GGA-PBEsol predicts that Y2SiWO8 in I-4 (+1.5% uniaxial strain along [001]) has an energy relative to the unstrained cell of 1.454 meV/atom and a uniaxial stress, positive in tension of 2.881 GPa. MACE-MPA-0+D3(BJ) (machine-learned potential) predicts that SiO2 in C2/c (-3% uniaxial strain along [010]) has a volume of 13.6 Å³ per atom. Experiment gives unstrained SiO2 (C2/c) a volume of 17.22 Å³/atom (diffraction). DFT-LDA predicts that trigonal SnCuAg$_2$ in P3m1 (at 2.5 GPa) (remark: doubtful: the k-mesh, or the interpolation on it, may be too coarse) has a density of states within about 0.2 eV of the Fermi level of 0.345 states/eV per atom and a mean Fermi velocity of 9.314 10⁵ m/s. PET-OMat-S (machine-learned potential) gives Ag5CuSn2 in Pm a lowest optical phonon at the zone centre (negative if imaginary) of 50.32 cm⁻¹. PET-OMAD-S (machine-learned potential) predicts that YCoGa5 in P4/mmm (+4.5% biaxial strain in the (001) plane) has an energy relative to the unstrained cell of 32.76 meV/atom and a mean in-plane stress, positive in tension of 6.192 GPa. r²SCAN predicts that VNb2TaO8 in Cmm2 has a lattice constant a of 6.700 Å, a lattice constant b of 6.763 Å, a lattice constant c of 6.128 Å, a density of 6.528 g/cm³ and a mean distance to the nearest neighbour of 1.997 Å. PET-OMat-S (machine-learned potential) predicts that a two-dimensional crystal of SnZnO$_2$ has a mean in-plane Young's modulus of the sheet of 38.97 N/m. PBE+U predicts that KNiHf2F11 in C2/m has a volume of 15.3 Å³ per atom. optB88-vdW predicts that trigonal Zr$_3$Se$_4$Te$_2$ in P3m1 has a calculated band gap of 0.00 eV. MACE-MPA-0 (machine-learned potential) gives tetragonal TaInLaKO$_6$ in P4mm an energy of formation of -2.72 eV per atom. rev-vdW-DF2 predicts that Re2SSeTe2 in P3m1 has a volume of 21.8 Å³ per atom. r²SCAN predicts that cubic Pb$_3$Ca in Pm$\bar{3}$m has a volume of 29.6 Å³ per atom. Experimentally, it has a volume of 29.25 Å³/atom (diffraction). GGA-PBE predicts that orthorhombic SnMoS$_4$ in Cmmm (at 2 GPa) has a density of states within about 0.2 eV of the Fermi level of 0.565 states/eV per atom. PET-OMat-S (machine-learned potential) gives hexagonal K$_3$N (potassium nitride) in P6$_3$/mmc a volume of 28.2 Å³ per atom. When K3N (P63/mcm) is measured, the volume is 49.98 Å³/atom (diffraction). GGA-PBE predicts that 15R-zinc sulphide (-3.6% uniaxial strain along [11-20]) has a volume of 20.3 Å³ per atom. When unstrained ZnS (15-layer polytype, R3m) is measured, the volume is 19.85 Å³/atom (diffraction). PET-OMAD-S (machine-learned potential) gives trigonal VHf$_3$C$_2$N$_2$ in P3m1 a lowest optical phonon at the zone centre (negative if imaginary) of 57.65 cm⁻¹. DFT-LDA predicts that hexagonal WS$_2$ (tungsten disulphide) in P6$_3$/mmc (+2% uniaxial strain along [11-20], other dimensions held) has a calculated smallest direct gap of 1.774 eV. Measurements on unstrained WS2 (P63/mmc) find a smallest direct gap of 1.98 eV (300 K, A exciton transition energy, exciton binding not added). r²SCAN predicts that tetragonal ZrHfN$_2$ in P4/mmm has a bulk modulus of 277 GPa. PET-OMat-S (machine-learned potential) predicts that Mn2GaAl2Si in P4mm has an energy of formation of -0.25 eV per atom. GGA-PBEsol gives L10 CuNi (-0.8% biaxial strain in the (001) plane) (remark: doubtful) a density of states within about 0.2 eV of the Fermi level of 1.113 states/eV per atom. PET-OMat-S (machine-learned potential) predicts that HPTe3 in R-3 has a volume of 22.4 Å³ per atom. rev-vdW-DF2 gives a two-dimensional crystal of PbCdO$_2$ (-2% biaxial strain in its plane) (remark: doubtful) an electron affinity of 2.90 eV. HSE06@PBE predicts that orthorhombic Ta$_2$O$_5$ (tantala) in Cmmm (-1% biaxial strain in the (100) plane) has a calculated smallest direct gap of 4.589 eV. Measurements on unstrained Ta2O5 (Amm2) find a band gap of 4.0 eV (powder, diffuse reflectance). PET-MAD-S 1.6 (machine-learned potential) gives tetragonal AlGaSb$_2$ in P$\bar{4}$m2 a volume of 29.3 Å³ per atom. MACE-MPA-0 (machine-learned potential) gives Cu3Au-type Ir$_3$Zr (+1% biaxial strain in the (001) plane, other dimensions held) an energy relative to the unstrained cell of 5.960 meV/atom and a mean in-plane stress, positive in tension of 5.862 GPa. GGA-PBEsol predicts that tetragonal WTaO$_4$ in I$\bar{4}$m2 has an energy of formation of -2.27 eV per atom. GGA-PBE gives monoclinic Ti$_4$CN$_3$ in C2/m (+2% biaxial strain in the (010) plane) a lattice constant a of 10.22 Å, a lattice constant b of 2.984 Å, a lattice constant c of 5.330 Å, a density of 5.093 g/cm³, a mean distance to the nearest neighbour of 2.137 Å and a shortest distance from Ti to its first shell of neighbours of 2.135 Å. r²SCAN predicts that cubic VSr$_3$O$_4$ in Pm$\bar{3}$m has a hole mass (harmonic mean over directions) of 3.851 m_e and a largest spin moment on one atom of 2.493 μB. PBE+D3(BJ) predicts that monoclinic BaSb$_2$ in P2$_1$/m has a volume of 34.2 Å³ per atom. r²SCAN gives monoclinic Co$_2$Rb$_2$Cs$_4$O$_5$ in C2/m a largest spin moment on one atom of 2.450 μB. HSE06@PBE gives K2PdC2 in P-3m1 (on the lattice of Rb2PdC2) a calculated smallest direct gap of 2.195 eV. In the lab, unstrained K2PdC2 (P-3m1) shows a smallest direct gap of 2.55 eV (powder, diffuse reflectance). vdW-DF-C09 predicts that TlLi3H8N4 in I-4 has a hole mass (harmonic mean over directions) of 2.770 m_e.